When Pa15SnN16 [Im-3m] is calculated with r²SCAN, the calculated density is 12.97 g/cm³, the formation energy ΔEcp relative to the most competing phases is 161 meV/atom, the atomization energy per atom is 7.05 eV/atom and the N(EF) is 0.56 per eV per atom.

When IrWSb4C6O6F26 [P1] is calculated with r²SCAN+rVV10 (remark: the magnetic order is undecided), the magnetic moment is 0.02 μB/atom.

We ran DD-r²SCANH with spin-orbit coupling on Ag2InGaS4 [I-4] and found that its computed energy gap is 2.26 eV.

We ran r²SCAN on Ba2TaO5 [Pnma] and found that its calculated density is 6.94 g/cm³, its formation energy ΔEcp relative to the most competing phases is 86 meV/atom and its atomization energy per atom is 6.25 eV/atom.

We ran r²SCAN on a dilute P solute in Ti2Ge3Si [C222_1] and found that its P solution energy E_sol is -0.71 eV, its P dissolution enthalpy under solute-saturated conditions is 0.59 eV and its lattice volume change per dissolved phosphorus atom is -1.1 Å³.

We ran r²SCAN on a (11-20)-oriented Co2AlSi2 surface [P-3m1] (NSP calculation) and found that its work function is 4.95 eV.

When Sr14Sn3As12 [R3] is calculated with r²SCAN, the heat of formation is -1.23 eV/atom.

When a (1 1 0)-oriented MnGaAl2 surface [I4/mmm] is calculated with r²SCAN, the work function is 4.10 eV.

When SrMg2Ga2N4 [Cm] is calculated with r²SCAN, the calculated density is 4.77 g/cm³, the formation energy ΔEcp relative to the most competing phases is -28 meV/atom and the atomization energy per atom is 4.17 eV/atom. Measurements on SrMg2Ga2N4 (tetragonal, I4/m) find a density of 4.77 g/cm³ (173 K, calculated from X-ray cell).

When Cu on Ti's site in Sr2Ti3O8 [C2/m] is calculated with the study of a defect (r²SCAN, against HSE06's band edges), the E_f(defect) at EF = (EV + EC)/2 for the most favorable chemical potentials is 1.59 eV and the formation energy of the defect on its preferred site (Fermi level at midgap, most favourable chemical potentials) is 1.26 eV.

We ran r²SCAN on NdPt3Cu2 [P6/mmm] and found that its average energy of a set of vacancies is 1.45 eV.

When a (1 1 0)-oriented ZrMnSi2 surface [Immm] is calculated with r²SCAN, the surface formation energy is 1.87 J m-2.

We ran r²SCAN on a neutral O-site vacancy in Y5Mo2O12 [C2/m] (O-rich conditions) and found that its formation energy is 5.41 eV.

When ScHf4N4 [I4/m] is calculated with GGA-PBEsol, the G is 141 GPa and the Young's modulus is 350 GPa.

When Ba2TeO5 [C2/c] is calculated with r²SCANh, the heat of formation is -2.26 eV/atom.

When layered hexagonal MgMoN2 is calculated with HSE, the computed minimum direct energy gap is 2.44 eV, the calculated density is 6.48 g/cm³ and the formation energy ΔEcp relative to the most competing phases is -234 meV/atom.

We ran r²SCAN+rVV10 on Lu3Co2Ga3 [Cmcm] and found that its calculated density is 9.78 g/cm³, its formation energy ΔEcp relative to the most competing phases is 25 meV/atom, its atomization energy per atom is 4.62 eV/atom and its N(EF) is 0.58 per eV per atom.

We ran r²SCAN on the (01-15) surface of RuRh4 [R-3m] and found that its surface formation energy is 2.33 J m-2.

When NdCoSi2 [Cmcm] is calculated with r²SCAN, the atomic volume is 17.1 Å^3/atom.

When Ba23Sr8PdO32 [P4/mmm] is calculated with r²SCAN0, the calculated density is 5.88 g/cm³ and the formation energy ΔEcp relative to the most competing phases is 80 meV/atom.

We ran r²SCAN+rVV10 on La2Bi4O9 [C2] and found that its G is 32 GPa and its Young's modulus is 85 GPa.

When a (1 1 0)-oriented monoclinic copper germanium sulfide surface is calculated with r²SCAN, the surface formation energy is 0.44 J m-2.

When theta-copper dialuminide is calculated with r²SCAN, the G is 44 GPa and the Young's modulus is 116 GPa. As measured, it has a shear modulus of 41.4 GPa (4.2 K, ultrasonic pulse-echo) and a Young's modulus of 109.9 GPa (theta phase, 4.2 K, pulse-echo-overlap ultrasound).

We ran r²SCAN on YMnSn2 [Pbam] and found that its atomic volume is 23.2 Å^3/atom.

We ran r²SCAN+rVV10 on a (1 0 0)-oriented Ru2TaGe surface [I4/mmm] and found that its work function is 4.52 eV.

When Y12Si5S28 [P1] is calculated with HSE, the computed band-gap energy (incl. SOC) is 2.65 eV. When Y6Si2.5S14 (alloy, hexagonal, P63) is measured, the band gap is 2.4 eV.

We ran r²SCAN+rVV10 on Ca8Mn15CoSb16 [Cm] and found that its heat of formation is -0.59 eV/atom.

When Sc3Se3S [I4_132] is calculated with r²SCAN, the atomic volume is 22.0 Å^3/atom.

When La4Hf3O12 [R-3] is calculated with HSE, the computed minimum direct energy gap is 5.92 eV.

When CdTi6N4 [Cmcm] is calculated with r²SCAN+rVV10, the elongation of the crystal's equilibrium form is 1.04, the flatness of the Wulff polyhedron is 1.009, the average surface energy of the equilibrium crystal shape is 1.99 J m-2, the formation energy of a 5-nanometer particle is -1.287 eV/atom and the particle sphericity from the Wulff construction is 0.88.

We ran r²SCAN+rVV10 on a (1 1 2)-oriented Pb18PdTiO22 surface [I4] (remark: may be polar) and found that its surface formation energy is 0.58 J m-2.

When Ta4Nb3Mo2 [P-1] is calculated with r²SCAN, the DFT-r2SCAN adsorption energy of atomic oxygen is -2.698 eV.